DFT results

ZrRh2Pd [P4/mmm]
functional: PET-OMAD-S (machine-learned potential)
remark: without LO-TO splitting
highest phonon wavenumber at q = 0 (without LO–TO splitting): 215 cm-1

MgNb2O5 [Cmcm]
functional: PET-OMat-S (machine-learned potential)
remark: without LO-TO splitting
highest phonon wavenumber at q = 0 (without LO–TO splitting): 916 cm-1

α-GeTe, shear strain of +2.25% between the [0001] and [1-100] directions
functional: HSE06
remark: doubtful: the differences between the cells may be largely numerical noise or rounding; without LO-TO splitting
highest phonon wavenumber at q = 0 (without LO–TO splitting): 157 cm-1
experiment: unstrained GeTe (rhombohedral, R3m): highest zone-centre phonon 122 cm⁻¹ (A1 mode, Raman)

Au₃Sr₂Ge [#166], (0001) biaxial strain, ε = -1.5%
functional: r2SCAN
remark: without LO-TO splitting
highest phonon wavenumber at q = 0 (without LO–TO splitting): 157 cm-1

Sn₂GeSiO₈ [#65]
functional: r2SCAN
remark: without LO-TO splitting
highest phonon wavenumber at q = 0 (without LO–TO splitting): 834 cm-1

TiO2-II [Pbcn], -1.5% biaxial strain in the (001) plane
functional: PBEsol
remark: without LO-TO splitting
highest phonon wavenumber at q = 0 (without LO–TO splitting): 825 cm-1
experiment: unstrained TiO2 (rutile, P42/mnm): highest zone-centre phonon 826 cm⁻¹ (single crystal, B2g mode)

HfTiGe2O8 [I-4], at 4 GPa
functional: PBEsol
remark: without LO-TO splitting
highest phonon wavenumber at q = 0 (without LO–TO splitting): 793 cm-1

Ga3AlN2P2 [R3m]
functional: PET-OMat-S (machine-learned potential)
remark: without LO-TO splitting
highest phonon wavenumber at q = 0 (without LO–TO splitting): 665 cm-1

VAl₃O₄Cl₄ [#42], in the Sc₃VO₄Cl₄ lattice
functional: HSE06+D3(BJ)
remark: without LO-TO splitting
highest phonon wavenumber at q = 0 (without LO–TO splitting): 622 cm-1

inverse spinel TiMg₂O₄ [#74]
functional: PBEsol
remark: without LO-TO splitting
highest phonon wavenumber at q = 0 (without LO–TO splitting): 688 cm-1
experiment: TiMg2O4 (alloy, Fd-3m): highest zone-centre phonon 728 cm⁻¹ (Raman spectroscopy)

Ti3As4 [Pnma]
functional: r2SCAN
remark: without LO-TO splitting
highest phonon wavenumber at q = 0 (without LO–TO splitting): 293 cm-1

ZnGeAs2 [P-4m2]
functional: r2SCAN
remark: without LO-TO splitting
highest phonon wavenumber at q = 0 (without LO–TO splitting): 283 cm-1
experiment: ZnGeAs2 (I-42d): highest zone-centre phonon 276 cm⁻¹ (room-temperature micro-Raman)

Co₃KCs₂Se₆ [#12], (100) biaxial strain, ε = -1.2%
functional: MACE-MPA-0 (machine-learned potential)
remark: without LO-TO splitting
highest phonon wavenumber at q = 0 (without LO–TO splitting): 241 cm-1

Ba₂SrNBi [#123]
functional: r2SCAN
remark: without LO-TO splitting
highest phonon wavenumber at q = 0 (without LO–TO splitting): 137 cm-1

GaV₂C [#194], uniaxial strain ε = +2.4% along [11-20]
functional: HSE06
remark: without LO-TO splitting
highest phonon wavenumber at q = 0 (without LO–TO splitting): 719 cm-1

HgIn4P4S [R3m]
functional: PBEsol
remark: without LO-TO splitting
highest phonon wavenumber at q = 0 (without LO–TO splitting): 331 cm-1

AlV₇ [#65]
functional: PET-OMat-S (machine-learned potential)
remark: without LO-TO splitting
highest phonon wavenumber at q = 0 (without LO–TO splitting): 385 cm-1

fluorite-type Al₂Pt, uniaxial strain ε = -2.4% along [001]
functional: MEAM (force field)
remark: without LO-TO splitting
highest phonon wavenumber at q = 0 (without LO–TO splitting): 423 cm-1

Cu2Ga2Se3S [C2], at 3 GPa
functional: PBEsol
remark: without LO-TO splitting
highest phonon wavenumber at q = 0 (without LO–TO splitting): 343 cm-1

TiWCoCu [Pmmm], -1% uniaxial strain along [001]
functional: PBEsol
remark: without LO-TO splitting
highest phonon wavenumber at q = 0 (without LO–TO splitting): 336 cm-1

GaNi₂IrB [#123]
functional: PET-OMat-S (machine-learned potential)
remark: without LO-TO splitting
highest phonon wavenumber at q = 0 (without LO–TO splitting): 712 cm-1

Zn₂C [#194]
functional: HSE06
remark: without LO-TO splitting
highest phonon wavenumber at q = 0 (without LO–TO splitting): 456 cm-1

NiPd₂ [#139], ε = +3% along [001], all other strain components zero
functional: SevenNet-l3i5 (machine-learned potential)
remark: doubtful: it relaxed to a cell whose proportions differ from the given one's by over 8%; without LO-TO splitting
highest phonon wavenumber at q = 0 (without LO–TO splitting): 230 cm-1

TiMoGe2Si2 [Amm2], -1% uniaxial strain along [001]
functional: CHGNet 0.3.0 (machine-learned potential)
remark: without LO-TO splitting
highest phonon wavenumber at q = 0 (without LO–TO splitting): 267 cm-1

SnGeSe₄ [#12]
functional: optB88-vdW
remark: without LO-TO splitting
highest phonon wavenumber at q = 0 (without LO–TO splitting): 242 cm-1

Be3CdZn3Se7 [R3m]
functional: PBEsol
remark: without LO-TO splitting
highest phonon wavenumber at q = 0 (without LO–TO splitting): 547 cm-1

Pt₂MnSc [#139], in the TiMnPt₂ lattice
functional: r2SCAN
remark: without LO-TO splitting
highest phonon wavenumber at q = 0 (without LO–TO splitting): 304 cm-1

InFe₅ [#164]
functional: PBEsol
remark: without LO-TO splitting
highest phonon wavenumber at q = 0 (without LO–TO splitting): 300 cm-1

Zn₂Cd₃Te₅ [#160]
functional: HSE06
remark: without LO-TO splitting
highest phonon wavenumber at q = 0 (without LO–TO splitting): 185 cm-1

MoV₆ [#148]
functional: PBEsol
remark: without LO-TO splitting
highest phonon wavenumber at q = 0 (without LO–TO splitting): 260 cm-1

AgGaTe2 [I-42d], +3% biaxial strain in the (110) plane
functional: HSE06
remark: without LO-TO splitting
highest phonon wavenumber at q = 0 (without LO–TO splitting): 196 cm-1

MgLaCu2 [Fm-3m], +1.2% biaxial strain in the (111) plane
functional: HSE06
remark: without LO-TO splitting
highest phonon wavenumber at q = 0 (without LO–TO splitting): 216 cm-1